Task: estimate the CHGNet 0.3.0 (machine-learned potential) result for wurtzite lithium bromide.
Answer: volume 25.7 Å³ per atom
When LiBr (Fm-3m) is measured, the volume is 20.81 Å³/atom (diffraction).

Task: estimate the PET-MAD-S 1.6 (machine-learned potential) result for rutile germanium(IV) oxide.
Answer: volume 9.3 Å³ per atom
In the lab, it shows a volume of 9.26 Å³/atom (diffraction).

Q: What does r2SCAN meta-GGA give for tetragonal Al3As2Sb in I-4m2, tetragonal (ε_[001] = +1.5%, uniaxial)?
A: The volume is 25.1 Å³ per atom.

Task: estimate the DFT (PBEsol) result for GeSi2 in P-3m1 (+1.2% biaxial strain in the (0001) plane).
Answer: volume 21.2 Å³ per atom

Q: What does PET-MAD-S 1.6 (machine-learned potential) give for cubic BiAgKCsBr6 in F-43m, cubic?
A: The volume is 35.8 Å³ per atom.

Task: estimate the PET-MAD-S 1.6+D3(BJ) (machine-learned potential) result for CsCl-type caesium hydride.
Answer: volume 27.2 Å³ per atom
When CsH (Fm-3m) is measured, the volume is 32.40 Å³/atom (diffraction).

Q: What does PET-OMAD-S (machine-learned potential) give for anatase-type zirconium(IV) oxide?
A: The volume is 14.2 Å³ per atom.
Experimentally, ZrO2 (P21/c) has a volume of 11.74 Å³/atom (diffraction).

Q: What does PBE+D3(BJ) give for 1T-SnSe2 in P-3m1?
A: The volume is 25.6 Å³ per atom.
As measured, it has a volume of 25.73 Å³/atom (diffraction).

Q: What does PET-OMAD-S (machine-learned potential) give for rhombohedral Zn4CdS4Te in R3m, rhombohedral (-1% biaxial strain parallel to (0001))?
A: The volume is 21.7 Å³ per atom.

Task: estimate the DFT (PBEsol) result for TbCd2Ga in Fm-3m.
Answer: volume 21.5 Å³ per atom

Q: What does PET-OMat-S (machine-learned potential) give for chalcopyrite copper indium selenide (+2.4% biaxial strain parallel to (100))?
A: The volume is 25.7 Å³ per atom.
Experimentally, unstrained CuInSe2 (I-42d) has a volume of 24.26 Å³/atom (diffraction).

Task: estimate the MACE-MPA-0 (machine-learned potential) result for Dion–Jacobson layered perovskite Nb2LaCsO7.
Answer: volume 16.3 Å³ per atom
Measurements on Nb2LaCsO7 (P4/mmm) find a volume of 15.49 Å³/atom (296 K, diffraction).